DFT results

- rhombohedral AlScCl₆ (space group R-3): PW91 (remark: doubtful: it includes the strain energy of another functional's geometry) ΔEf -1.80 eV per atom
- triclinic Al₂Li₂Si₃GeO₁₂ (space group P1): PBE+D3(BJ) (remark: doubtful: it includes the strain energy of another functional's geometry) ΔEf -2.62 eV per atom
- Janus PtSSe (space group P3m1): PBE+D3(BJ) ΔEf -0.41 eV per atom
- cubic perovskite TiBaO₃: DFT-r2SCAN ΔEf -3.43 eV per atom; vs observed: TiBaO3 (P4mm): formation enthalpy -1660 kJ/mol (298 K, Barin's thermochemical tables)
- WMo (space group Cmmm): PET-OMat-S (machine-learned potential) ΔEf -0.01 eV per atom
- Nb₂Te₃S, 2D sheet: SevenNet-0 (machine-learned potential) ΔEf -0.67 eV per atom
- tetragonal TiHfO₄ (space group I4₁/a): SCAN (remark: doubtful: it includes the strain energy of another functional's geometry) ΔEf -3.64 eV per atom; vs observed: TiHfO4 (orthorhombic alpha-PbO2 type, disordered, Pbcn): formation enthalpy -2034 kJ/mol (powder, 298 K, oxide-melt solution calorimetry with tabulated oxide enthalpies)
- monoclinic Al₃InSc₄N₈ (space group P2/m): DFT-r2SCAN ΔEf -1.47 eV per atom
- monoclinic SnZrTe₄ (space group P2/m): PET-MAD-S 1.6 (machine-learned potential) (remark: doubtful: it includes the strain energy of another functional's geometry) ΔEf -0.56 eV per atom
- tetragonal WSi₂ (space group I4/mmm): DFT-PBE (remark: doubtful: it includes the strain energy of another functional's geometry) ΔEf -0.33 eV per atom; vs observed: formation enthalpy -91.8 kJ/mol
- A15 V3Si (space group Pm-3n): SevenNet-0 (machine-learned potential) ΔEf -0.47 eV per atom; vs observed: formation enthalpy -0.3905 eV/atom (cubic)
- trigonal Cd₆S₅Se (space group P3m1): DFT-PBEsol ΔEf -0.61 eV per atom
- orthorhombic Sn₂HfGeO₈ (space group Imm2): DFT-PBEsol (remark: doubtful: it includes the strain energy of another functional's geometry) ΔEf -2.14 eV per atom
- scheelite SrWO4 (space group I41/a): DFT-PBEsol ΔEf -2.70 eV per atom; vs observed: formation enthalpy -1639 kJ/mol, or -2.832 eV/atom (298 K, Barin's thermochemical tables)
- Ta2VMoO6 (space group R3): DFT-r2SCAN ΔEf -2.38 eV per atom
- monoclinic Ga₆N₅P (space group Cm): DFT (LDA) (remark: doubtful: it includes the strain energy of another functional's geometry) ΔEf -0.60 eV per atom
- tetragonal V₂HfH₄ (space group I4₁/a): DFT-PBE ΔEf -0.31 eV per atom
- orthorhombic Ni₈PtFe₃ (space group Pmmm): SCAN (remark: doubtful: it includes the strain energy of another functional's geometry) ΔEf -0.20 eV per atom
- monoclinic Al₅Ni₃Fe₂ (space group C2/m): DFT-PBEsol ΔEf -0.56 eV per atom
- Hf3Zr3N6S2O (space group Cm): MACE-MPA-0+D3(BJ) (machine-learned potential) ΔEf -1.88 eV per atom
- Bi3Se4 (space group R-3m): PBE+D3(BJ) ΔEf -0.33 eV per atom; vs observed: formation enthalpy -0.3028 eV/atom (powder, 298 K, EMF of concentration cells)
- monoclinic Sn₂S₃Se (space group P2₁/m): DFT-r2SCAN (remark: doubtful: it includes the strain energy of another functional's geometry) ΔEf -0.48 eV per atom
- LaAl4 (space group I4/mmm): PET-MAD-S 1.6 (machine-learned potential) ΔEf -0.42 eV per atom; vs observed: LaAl4 (phase not stated): formation enthalpy -42.2 kcal/mol (298 K)
- orthorhombic Na₂Ge₂Se₅ (space group Cmcm): PET-MAD-S 1.6 (machine-learned potential) ΔEf -0.71 eV per atom